DFT results

HSEsol predicts that ordered PbSe0.5Te0.5 in R3m, #160 has a calculated smallest direct gap of 1.734 eV. As measured, PbSe0.5Te0.5 (alloy, Fm-3m) has a band gap of 0.3 eV (300 K, optical gap). HSE06 predicts that the (110) face of KAgC2 in P4/mmm, #123 (9.0 Å thick film) has a calculated smallest direct gap of 3.544 eV. HSE06+D3 gives a 2D form of AsS2 in C2, #5 (thickness of 3 layers) a calculated smallest direct gap of 3.213 eV and a hole mass (harmonic mean over directions) of 0.585 m_e. HSEsol gives MgHgZnS3 in Imm2, #44 a calculated smallest direct gap of 2.142 eV.